1. MgBaS2 (space group Pmmn, #59): HSE06 atomic volume 25.3 Å³/atom
2. Al6NiPtTi4 (space group Imm2, #44), +0.5% biaxial strain in the (001) plane: PBEsol atomic volume 15.0 Å³/atom
3. Cu2UF6 (space group P321): PBEsol+SOC largest on-site spin moment 1.750 Bohr magnetons, largest single-atom μ_orb (magnitude) 2.969 Bohr magnetons
4. TaBe12 (space group I4/mmm, #139): LDA theoretical energy band gap 0.00 eV [experimental value: band gap = 0 eV (metallic, no gap)]
5. Ni3Co4 (space group Cm, #8): PBEsol density of states within about 0.2 eV of the Fermi energy 1.066 states/eV per atom, spin polarisation in the vicinity of the Fermi level -71.92 %, largest on-site spin moment 1.650 Bohr magnetons
6. C28H16S2 (space group P2_1/c, #14), at 3 GPa: HSE06+D3(BJ) (remark: without LO-TO splitting) top zone-centre optical mode 3328 cm⁻¹
7. Ti2VSi3C6 (space group P3m1, #156): r2SCAN+rVV10 (remark: doubtful: it includes the strain energy of another functional's geometry) ΔEf -0.14 eV atom⁻¹
8. rammelsbergite (NiAs2) (space group Pnnm, #58): r²SCAN atomic volume 16.2 Å³/atom [experimental value: volume = 16.29 Å³/atom (diffraction)]
9. Mg4SSe2Te (space group C2, #5): SevenNet-l3i5 (machine-learned potential) B0 42 GPa
10. CuZrN2 (space group P3m1): HSE06 B0 185 GPa
11. InCu4Zn (space group F-43m, #216): RPA@r2SCAN ΔEf -0.03 eV atom⁻¹
12. LiFeO3 (space group R-3): r²SCAN theoretical smallest direct gap 1.543 eV